GGA-PBEsol run on InCe₃O in Pm3̄m finished: magnetization M = 0.3 μB/atom
LDA run on SnPb₃SeTe₃ in P4/mmm, +1% uniaxial deformation along [110] finished: strain energy = 1.288 meV/atom, uniaxial stress σ (positive in tension) = 1.329 GPa
PET-OMat-S (machine-learned potential) run on Ti2Nb3MoN6 in Cm finished: cell volume per atom = 10 Å^3/atom
SCAN run on InAg in Pm3̄m finished: density of electronic states g(E) within roughly 0.2 eV on either side of the Fermi level = 0.367 states/eV per atom, mean Fermi velocity ⟨vF⟩ = 12.69 10⁵ m/s
GGA-PBEsol run on ZrHf₂O₆ in I4/mmm, pressurized to 4 GPa finished: cell volume per atom = 10 Å^3/atom
rSCAN run on LiFeSbO4 in Pnma (remark: not the ground state) finished: density of electronic states g(E) within roughly 0.4 eV on either side of the Fermi level = 0.226 states/eV per atom, spin polarization around the Fermi energy = -64.10 %, largest atomic spin magnetic moment = 3.867 Bohr magnetons
PBE+U run on CrTlRb₂F₆ in Fm3̄m finished: cell volume per atom = 20 Å^3/atom
HSE06 run on Pb2SnTiO6 in Pmm2 finished: theoretical VBM–CBM gap = 3.4 eV
MS2 run on rock-salt BaSe in Fm-3m finished: heat of formation = -2.2 eV per atom; vs lab value: formation enthalpy -378.7 kJ/mol (single crystal, 298.15 K, re-evaluated early data, solution calorimetry)
HSE06@PBE run on Ge₃Sn₃N₈ in Pm finished: theoretical lowest direct band-gap energy E_dir = 1.685 eV
GGA-PBEsol run on RuWO5 in Amm2 finished: heat of formation = -1.6 eV per atom
MACE-MPA-0+D3(BJ) (machine-learned potential) run on ScGaAl2O6 in R3 finished: heat of formation = -3.0 eV per atom
PET-OMAD-S (machine-learned potential) run on bcc Mo, -1.2% uniaxial deformation along [111] finished: strain energy = 1.420 meV/atom, uniaxial stress σ (positive in tension) = -2.591 GPa
LDA run on GeSi5 in P3m1 (remark: doubtful: it includes the strain energy of another functional's geometry) finished: heat of formation = 0.0 eV per atom
r²SCAN run on CdS, two-dimensional structure finished: ionization potential = 5.4 eV
SCAN run on AlAgO₂ in R3m, pressurized to 4.5 GPa finished: direction-averaged hole mass mh (harmonic mean) = 1.305 m_0
Tersoff (force field) run on 4H-SiC, -1% uniaxial deformation along [112̄0] (remark: without LO-TO splitting) finished: highest Γ-point phonon frequency = 990 cm⁻¹; vs lab value: unstrained SiC (3-layer polytype, F-43m): highest zone-centre phonon 795 cm⁻¹ (Raman)
MS2 run on Ga2AlBAs4 in Pm, +0.75% uniaxial strain along [100] finished: direction-averaged hole mass mh (harmonic mean) = 0.171 m_0
GGA-PBEsol run on trigonal Se finished: theoretical lowest direct band-gap energy E_dir = 0.410 eV; vs lab value: smallest direct gap 1.95 eV (at an unstated temperature)
GGA-PBE run on ZrHf₃CN₃ in I4mm finished: density of electronic states g(E) within roughly 0.2 eV on either side of the Fermi level = 0.271 states/eV per atom
GGA-PBE run on Bi₂MnNbBa in I4̄m2 (remark: doubtful: it includes the strain energy of another functional's geometry) finished: heat of formation = -0.1 eV per atom
GGA-PBEsol run on AlScGaInO₆ in Cm, (001)-plane biaxial strain: +2.4% finished: cell volume per atom = 12 Å^3/atom
r²SCAN run on NbKO₃ in Pm3̄m (remark: doubtful: it includes the strain energy of another functional's geometry) finished: heat of formation = -2.7 eV per atom; vs lab value: NbKO3 (orthorhombic perovskite, Amm2): formation enthalpy -1336 kJ/mol (powder, 298 K, oxide melt solution calorimetry with thermochemical cycle)
SevenNet-l3i5 (machine-learned potential) run on HfTiO4 in P21/c finished: cell volume per atom = 12 Å^3/atom
GGA-PBEsol run on NaAlTe2 in I4/mcm finished: cell volume per atom = 28 Å^3/atom
GGA-PBEsol run on CuAl in P6₃/mmc, in the SnCu lattice finished: density of electronic states g(E) within roughly 0.2 eV on either side of the Fermi level = 0.507 states/eV per atom, mean Fermi velocity ⟨vF⟩ = 8.958 10⁵ m/s
r²SCAN run on V₂Cr₄O₁₃ in Fmmm finished: largest atomic spin magnetic moment = 2.210 Bohr magnetons
PET-MAD-S 1.6 (machine-learned potential) run on Ga₄PAsSb₂ in P3m1 finished: cell volume per atom = 25 Å^3/atom
GGA-PBE run on PtHf₂S₅Se, two-dimensional structure, -1% in-plane uniaxial strain perpendicular to the shortest lattice vector (remark: doubtful) finished: ionization potential = 6.0 eV
PBE+D3(BJ) run on CdPbI₄ in P3m1, (0001)-plane biaxial strain: +1.2% finished: lattice constant a = 4.423 Å, unit cell dimension c = 13.81 Å, calculated density = 5.872 g/cc, average nearest-neighbor distance = 3.131 Å, shortest Pb–X distance (X in the first shell) = 3.222 Å, first-shell Pb bond distance (max.) = 3.222 Å
GGA-PBE run on GeI₂ in P4₂/mnm finished: theoretical lowest direct band-gap energy E_dir = 1.568 eV; vs lab value: GeI2 (P-3m1): band gap 2.59 eV (optical measurement)
LDA run on HfAsI in P3m1 finished: direction-averaged hole mass mh (harmonic mean) = 0.907 m_0